First-principles data

compound; space group; method; volume [Å³ per atom]; observed
VCrNi14; P4/mmm; r²SCAN; 10.7; -
Ca2NiCoO6; I4/m; r2SCAN+U; 10.4; -
K2PaU3O12; R-3m; r²SCAN; 19.8; -
LaPO4 (lanthanum phosphate); P6222; r²SCAN; 16.3; LaPO4 (P21/c): volume 12.74 Å³/atom (diffraction)
PtCuZn; P3m1; r²SCAN; 13.4; -
SrMn5As3; Cmcm; r²SCAN; 18.2; -
Sc2PdAg; P4/mmm; r²SCAN; 18.9; -
Ca2Pd4ZnSn3; P-4m2; r²SCAN; 21.5; -
MgTi2VO6; R3; r2SCAN+U; 10.3; -
VRhIr; Cmcm; r²SCAN; 13.6; -
Sr2H2S; P-3m1; r²SCAN; 21.2; -
Sc4Ni2CuZn; R-3m; r²SCAN; 16.6; -
CrNi12Zn3; P4/mmm; r²SCAN; 11.0; -
CaZn2Si2; P4/nmm; r²SCAN; 17.9; -
Cs2CuMnS4; Fddd; r2SCAN+rVV10; 28.0; -
La6Ti2O5S8; P21/m; r²SCAN; 19.9; -
Ba2InZrO6; P4/mmm; r²SCAN; 15.0; -
Ce3PuO4Cl4; P4mm; r2SCAN+U; 19.0; -
CaAu2GeSe4; I222; r2SCAN+rVV10; 25.8; -
Cr2Pd9Sb; P4/mmm; r²SCAN; 15.2; -
Sc4RhIn3; P4/mmm; r²SCAN; 20.9; -
Y3Mn2Sb3O14; R-3m; r2SCAN+U; 12.4; -
Ca3Fe4Ge4; I-43m; r²SCAN; 19.0; -
La2NiRh4Sn3; P-4m2; r²SCAN; 20.7; -